{"formula": "rhombohedral SrCu₄Sb₂", "sg": "#166", "xc": "HSE06", "density of states within about 0.2 eV of the Fermi energy [states/eV per atom]": 0.158}
{"formula": "tetragonal CoPdPt₂N", "sg": "#123", "xc": "LDA", "formation energy from the elements [eV per atom]": 0.20}
{"formula": "TiAu2Zn", "sg": "Fm-3m", "xc": "r²SCAN-L", "formation energy from the elements [eV per atom]": -0.31}
{"formula": "tetragonal MnFe₂Al₃", "sg": "#123", "xc": "HSE06", "remark": "doubtful: it relaxed to a cell whose proportions differ from the given one's by over 8%", "density of states within about 0.2 eV of the Fermi energy [states/eV per atom]": 0.274, "spin polarisation near the Fermi level [%]": -28.84, "elastic stiffness coefficient c11 [GPa]": 21.39, "elastic stiffness coefficient c12 [GPa]": 214.3, "elastic stiffness coefficient c13 [GPa]": 83.95, "elastic stiffness coefficient c33 [GPa]": 153.7}
{"formula": "Pb3Zn2S4Te", "sg": "R3m", "xc": "r2SCAN", "mass density [g cm⁻³]": 5.610, "average nearest-neighbor distance [angstrom]": 2.594, "unit cell dimension a [angstrom]": 4.077, "unit cell dimension c [angstrom]": 62.19, "⟨d⟩ from the Pb site to its 4 NNs [angstrom]": 2.902}
{"formula": "tetragonal TaZnAl₂", "sg": "#119", "xc": "PET-OMat-S (machine-learned potential)", "bulk modulus [GPa]": 121}
{"formula": "trigonal Ga₅AlAs₆", "sg": "#156", "xc": "DD-r²SCANH", "calculated Eg (direct) [eV]": 1.514}
{"formula": "hexagonal Ni₂SnSb", "sg": "#187", "xc": "AM05", "mean atomic volume [Å³/atom]": 16.6}
{"formula": "wurtzite BP", "case": "+1.6% strain applied along the [0001] axis", "xc": "LDA", "mean atomic volume [Å³/atom]": 11.5, "observed": "unstrained BP (F-43m): volume 11.68 Å³/atom (diffraction)"}
{"formula": "cubic Ca₆HfS₈", "sg": "#225", "xc": "MVS", "electron effective mass [m_0]": 0.56}
{"formula": "rhombohedral BaCaPdCd", "sg": "#160", "xc": "PBEsol", "frequency of the lowest Γ-point optical mode (negative values denote imaginary frequencies) [1/cm]": 63.42}
{"formula": "monoclinic Rb₂AcYTe₄", "sg": "#10", "xc": "r2SCAN", "average electronic part of the relative permittivity": 5.357, "n∞ (orientational average)": 2.314}
{"formula": "Pb6SnTe7", "sg": "R-3m", "xc": "r²SCAN+rVV10", "remark": "doubtful: it includes the strain energy of another functional's geometry", "formation energy from the elements [eV per atom]": -0.46}
{"formula": "orthorhombic ordered Ga₀.₅Al₀.₅N", "sg": "#26", "case": "-3% biaxial strain parallel to (001)", "xc": "WC", "calculated Eg (direct) [eV]": 3.169}
{"formula": "trigonal AlPSnS", "sg": "#156", "xc": "PET-OMat-S+D3(BJ) (machine-learned potential)", "remark": "without LO-TO splitting", "highest-frequency Γ mode without LO–TO splitting [1/cm]": 396}
{"formula": "cubic Co₄HfV₃", "sg": "#229", "xc": "PBEsol", "mean atomic volume [Å³/atom]": 12.6}
{"formula": "cubic Cs₂AuI", "sg": "#225", "xc": "SevenNet-l3i5 (machine-learned potential)", "formation energy from the elements [eV per atom]": -0.94}
{"formula": "monoclinic IrAgCu₃", "sg": "#8", "case": "under biaxial strain of +3.6% in the (001) plane, other dimensions fixed", "xc": "HSE06", "calculated energy band gap [eV]": 0.00}
{"formula": "rutile MoO2", "sg": "P42/mnm", "xc": "LDA", "net spin moment [μ_B/atom]": 0.39}
{"formula": "tetragonal IrNiIn₄", "sg": "#123", "xc": "r2SCAN", "frequency of the lowest Γ-point optical mode (negative values denote imaginary frequencies) [1/cm]": 84.59}
{"formula": "trigonal Sc₃In₂YN₆", "sg": "#164", "xc": "TASK", "hole eff. mass (directional harmonic avg.) [m_0]": 0.441}
{"formula": "monoclinic Cs₂BaCd₂Se₄", "sg": "#12", "xc": "r2SCAN", "frequency of the lowest Γ-point optical mode (negative values denote imaginary frequencies) [1/cm]": 35.63, "average electronic part of the relative permittivity": 4.530, "n∞ (orientational average)": 2.128}
{"formula": "triclinic InGa₃S₂Se₄", "sg": "#1", "xc": "LDA", "remark": "doubtful: it includes the strain energy of another functional's geometry", "ΔH_mix relative to Ga₂SSe₂ (Imm2) and In₂SSe₂ (Imm2) [meV per atom]": 2.669}
{"formula": "Ag2SiS3", "sg": "Cmc21", "xc": "HSE06", "electron effective mass [m_0]": 0.24}